DFT results

ScPd2Ga4 [R-3m], -2% uniaxial strain along [11-20]
functional: DFT (PBEsol)
mean density of states in a window of roughly ±0.2 eV centred on E_F: 0.340 states/eV per atom
elastic strain energy: 2.348 meV atom⁻¹
σ_uniaxial (tensile > 0): -2.276 GPa

K₆ZnCdH₁₀ [#121]
functional: r2SCAN meta-GGA
unit cell dimension a: 7.527 angstrom
c: 11.41 angstrom
density: 2.170 g/cm^3
mean nearest-neighbor separation: 2.169 angstrom
smallest first-neighbour distance of hydrogen: 1.651 angstrom
longest H bond length in the first coordination shell: 2.853 angstrom

silicon dioxide [#19], ε_biax = -1% in the (001) plane
functional: Tersoff (force field)
volume: 15 A^3/atom
lab value: unstrained SiO2 (P212121): volume 15.57 Å³/atom (diffraction)

MgHg2Zn2Te5 [R3m], R3m order with 43% unlike pairs
functional: r2SCAN meta-GGA
volume: 32 A^3/atom

TiW₂ [#194]
functional: HSE06 hybrid DFT
volume: 17 A^3/atom

CaInAsS [#160]
functional: DFT (PBEsol)
enthalpy of formation: -0.9 eV per atom

OsPd₈ [#139]
functional: PET-OMat-S (machine-learned potential)
remark: without LO-TO splitting
highest-frequency Γ mode without LO–TO splitting: 202 cm⁻¹

Mg2ZnHgSe4 [Cm], +2% uniaxial strain along [100], other dimensions held
functional: DD-PBE0
calculated E_g^dir: 1.818 eV